DFT results

(11-20) hexagonal tungsten mononitride surface (space group P-6m2), 7.1 Å thick film by PET-MAD-S 1.6 (machine-learned potential) -> surface energy 1.97 J/m²
(11-20) AlGaIn3Sb5 surface (space group R3m), 6.8 Å thick film by PBE (remark: doubtful: it includes the strain energy of another functional's geometry) -> surface energy 0.40 J/m²
ordered AlP0.5As0.5 (space group P3m1), neutral V(As) (site 2 of 2), 32 atoms/cell by PBE -> mean outward shift of the defect site's first shell of neighbours -0.180 Å, largest shift of a host atom 0.190 Å
(1 0 0) ordered PbS0.5Se0.5 surface (space group P4/nmm), 6.4 Å thick film by LDA -> theoretical band gap 0.66 eV [experiment: bulk PbS0.5Se0.5 (alloy, Fm-3m): band gap = 0.33 eV (300 K)]
tausonite (strontium titanium oxide), neutral V(Sr), 35 atoms/cell by PBEsol (remark: doubtful) -> net spin moment of the cell 1.957 μB
ordered GaSe0.625S0.375 (space group P1), Br(S) (site 2 of 3), substitution level 1/6 by vdW-DF-cx (remark: doubtful: the moment doesn't fit the electron count, so bands are partly filled on this k-mesh) -> net spin moment of the cell 0.574 μB, largest spin moment on one atom 0.093 μB
NiAl3 (nickel trialuminide) (space group R-3m) by MACE-MPA-0 (machine-learned potential) -> volume 14.5 Å³ per atom
MgCu2 (space group Fd-3m) by PBEsol -> density of states within about 0.4 eV of the Fermi level 0.380 states/eV per atom
BiS6Sb3 (space group Cm) by rev-vdW-DF2 -> volume 24.7 Å³ per atom
CGe2Si3 (space group P3m1), neutral C(Ge) (site 2 of 2), 24-atom supercell, referenced to the pure elements by r2SCAN (remark: doubtful: it includes the strain energy of another functional's geometry) -> formation energy 0.35 eV
GaS3Sc, two-dimensional crystal by PBE (remark: doubtful) -> electron affinity 6.06 eV
RhNiAl2 (space group P4/mmm), (110) surface, 6.2 Å film by PBEsol -> work function 4.85 eV
PbI2, sheet by r2SCAN -> electron affinity 3.62 eV
YTi2Ga4 (space group I4/mmm), neutral H interstitial, 28-atom cell, from the pure elements by PET-OMAD-S (machine-learned potential) -> formation energy -0.44 eV
MgCd2ZnS3O (space group Pm) by PBE -> longitudinal speed of sound in a polycrystal 4.052 km/s, transverse speed of sound in a polycrystal 1.990 km/s, elastic Debye temperature 237.8 K
InAlSe3 (space group R3c), (11-20) surface, 13.3 Å film by PET-OMat-S+D3(BJ) (machine-learned potential) -> surface energy 0.52 J/m²
BiS2Sb3Te4 (space group Cm), Mg(Sb) (site 3 of 3), substitution level 1/9 by SevenNet-0 (machine-learned potential) (remark: doubtful: it includes the strain energy of another functional's geometry) -> substitution energy -1.86 eV
ordered In0.5Ga0.5N (space group P-4m2), Ge(Ga), -2% biaxial strain in the (001) plane, 1/8 doping by PET-OMat-S (machine-learned potential) -> substitution energy 0.64 eV
Al3Ga2InP6 (space group Cm), Sn(Ga), substitution level 1/6 by PBEsol (remark: doubtful) -> substitution energy 1.57 eV
bronze-phase titania by LAK -> theoretical band gap 3.37 eV [experiment: band gap = 3.0 eV (TiO2 (B), n-type)]
GeSi3C (space group Cm), (010) surface, 3.5 Å film by PBE (remark: doubtful: it includes the strain energy of another functional's geometry) -> surface energy 0.94 J/m²
YNi2B2C (yttrium nickel borocarbide) (space group I4/mmm), (1 0 0) face, 7.1 Å thick film by PBE+rVV10L -> density of states within about 0.2 eV of the Fermi level 0.521 states/eV per atom
AlGaO3 (space group P-1), Cd(Al), substitution level 1/6 by PBEsol -> lattice constant a 3.021 Å, lattice constant b 5.785 Å, lattice constant c 6.271 Å, mean distance from the doped site to its 6 nearest neighbours 2.217 Å, change in volume per atom 4.251 %
Fe2P-type GePt2 by PET-OMat-S (machine-learned potential) -> volume 15.9 Å³ per atom
MoSe10Sn2Ti2 (space group C2), two-dimensional crystal, 2-layer slab by r2SCAN+rVV10 (remark: doubtful: the cells may differ in a second way, such as a distortion that only some of them made, so their differences needn't come from the stated change) -> electron affinity 5.55 eV
CdGeLi2O4 (space group C2221) by HSE06@PBE -> theoretical widest gap near the Fermi level 3.971 eV, theoretical gap between filled and empty levels 3.971 eV
MoReS4 (space group Pmmn) by PBE+D3(BJ) -> density of states within about 0.4 eV of the Fermi level 0.413 states/eV per atom
(11-20) CdHgSTe surface (space group P3m1), 6.5 Å thick film by RPBE -> electron affinity 3.61 eV
Al3Ga2InN6 (space group Pm), neutral Ga(i), 24-atom supercell, referenced to the pure elements by MACE-MPA-0+D3(BJ) (machine-learned potential) -> formation energy 6.78 eV
fluorite CdF2 (space group Fm-3m), (111) surface, 6.2 Å film by WC (remark: doubtful: it includes the strain energy of another functional's geometry) -> surface energy 0.56 J/m²
WSeS (tungsten sulfoselenide) (space group C2/m), two-dimensional crystal, 3-layer slab by PBE+D3(BJ) -> ionization potential 4.93 eV
Al4TaTi (space group Amm2), neutral V(Al) (site 2 of 4), 36 atoms/cell by PBE -> density of states within about 0.4 eV of the Fermi level 0.453 states/eV per atom